{"compound": "orthorhombic barium disilicide", "system": "(010)-plane biaxial strain: -0.8%", "method": "DFT (PBEsol)", "cell volume per atom [Å^3/atom]": 27.4, "measured": "unstrained BaSi2 (Pnma): volume = 29.03 Å³/atom (diffraction)"}